Measurements on Sr2FeTaO6 (alloy, Pnma) find a band gap of 2.08 eV (nanostructure, diffuse reflectance).
Q: What does G0W0@r²SCAN give for Sr2FeTaO6 (space group No. 14)?
A: The minimum direct quasiparticle gap within a single spin channel (G_0W_0, r²SCAN starting point) is 3.26 eV, the exchange splitting of the conduction band minimum from G0W0 on top of r2SCAN is 0.00 eV, the QP gap Eg from r2SCAN-based G0W0 is 3.24 eV and the energy separation between the spin-up and spin-down valence band maxima in single-shot GW starting from r2SCAN is 0.00 eV.